First-principles data

Within MACE-MPA-0 (machine-learned potential), gallium arsenide (GaAs) (biaxially strained by -1.5% in the (110) plane) (remark: without LO-TO splitting) is found to have a highest Γ-point phonon frequency of 256 cm⁻¹. Experiment gives unstrained GaAs (F-43m) a highest zone-centre phonon of 267.5 cm⁻¹ (zone-centre TO phonon). cubic magnesium stannide (at 2 gigapascals) was studied in MACE-MPA-0 (machine-learned potential) (remark: without LO-TO splitting), where its highest Γ-point phonon frequency equals 214 cm⁻¹. In the lab, Mg2Sn (antifluorite, Fm-3m) at ambient pressure shows a highest zone-centre phonon of 221 cm⁻¹ (ceramic, 300 K, Raman spectroscopy). Within MACE-MPA-0 (machine-learned potential), hcp Ru (P63/mmc) (-1.2% biaxial strain in the (11-20) plane) (remark: without LO-TO splitting) is found to have a highest Γ-point phonon frequency of 229 cm⁻¹. Within MACE-MPA-0 (machine-learned potential), rock salt indium nitride (Fm-3m) (biaxially strained by +2.4% in the (001) plane) (remark: without LO-TO splitting) is found to have a highest Γ-point phonon frequency of 293 cm⁻¹. In experiments on InN (F-43m), the highest zone-centre phonon is 457 cm⁻¹ (film, Raman scattering). W2Mo (P-3m1) was studied in PET-OMat-S (machine-learned potential) (remark: without LO-TO splitting), where its highest Γ-point phonon frequency equals 225 cm⁻¹. Within SevenNet-0+D3(BJ) (machine-learned potential), Ba2LaNbO6 (C2/m) (remark: without LO-TO splitting) is found to have a highest Γ-point phonon frequency of 735 cm⁻¹. Within optB88-vdW, GeBi2Te4 (R-3m) (remark: without LO-TO splitting) is found to have a highest Γ-point phonon frequency of 151 cm⁻¹. In experiments on it, the highest zone-centre phonon is 152 cm⁻¹ (single crystal, 300 K, Raman scattering). Sc5GaN6 (P-3m1) was studied in DFT-r2SCAN (remark: without LO-TO splitting), where its highest Γ-point phonon frequency equals 681 cm⁻¹. Sc4AlGaN6 (C2) was studied in DFT-PBE (remark: without LO-TO splitting), where its highest Γ-point phonon frequency equals 650 cm⁻¹. Sc2PBr (P4/mmm) was studied in DFT-PBEsol (remark: without LO-TO splitting), where its highest Γ-point phonon frequency equals 208 cm⁻¹. nickel monoaluminide (NiAl) (R-3m) was studied in DFT-PBE (remark: without LO-TO splitting), where its highest Γ-point phonon frequency equals 341 cm⁻¹. Pb4TeSe3 (Pm-3m) (ε_[111] = -3.6%, uniaxial) was studied in optB86b-vdW (remark: without LO-TO splitting), where its highest Γ-point phonon frequency equals 112 cm⁻¹. NaCl-type sodium hydride was studied in MACE-MPA-0 (machine-learned potential) (remark: without LO-TO splitting), where its highest Γ-point phonon frequency equals 495 cm⁻¹. As measured, NaH (Fm-3m) has a highest zone-centre phonon of 500.3 cm⁻¹ (powder, zone-centre TO phonon). TaRhCo2 (P4/mmm) was studied in DFT-PBEsol (remark: without LO-TO splitting), where its highest Γ-point phonon frequency equals 258 cm⁻¹. Within SevenNet-0 (machine-learned potential), sodium lanthanum titanate (NaLaTi2O6) (I-42m) (remark: without LO-TO splitting) is found to have a highest Γ-point phonon frequency of 779 cm⁻¹. L10 TiGa (P4/mmm) (+1.2% uniaxial strain along [001]) was studied in MACE-MPA-0 (machine-learned potential) (remark: without LO-TO splitting), where its highest Γ-point phonon frequency equals 237 cm⁻¹. tetragonal bismuth oxychloride (P4/nmm) (at 2 gigapascals) was studied in PBE+D3(BJ) (remark: without LO-TO splitting), where its highest Γ-point phonon frequency equals 470 cm⁻¹. Ti3W3Zn4 (Amm2) was studied in PET-OMAD-S (machine-learned potential) (remark: without LO-TO splitting), where its highest Γ-point phonon frequency equals 359 cm⁻¹. Within MACE-MPA-0 (machine-learned potential), SnV3Ge4 (P-43m) (remark: without LO-TO splitting) is found to have a highest Γ-point phonon frequency of 258 cm⁻¹. In2YAlN4 (Cm) was studied in PET-OMat-S (machine-learned potential) (remark: without LO-TO splitting), where its highest Γ-point phonon frequency equals 621 cm⁻¹. WRu (P4/mmm) was studied in DFT-r2SCAN (remark: without LO-TO splitting), where its highest Γ-point phonon frequency equals 210 cm⁻¹. MoNi (R-3m) was studied in DFT-PBEsol (remark: without LO-TO splitting), where its highest Γ-point phonon frequency equals 240 cm⁻¹. ZrPtGe (F-43m) was studied in DFT-PBEsol (remark: without LO-TO splitting), where its highest Γ-point phonon frequency equals 213 cm⁻¹. LiInCl4 (R-3m) was studied in DFT-PBEsol (remark: without LO-TO splitting), where its highest Γ-point phonon frequency equals 335 cm⁻¹.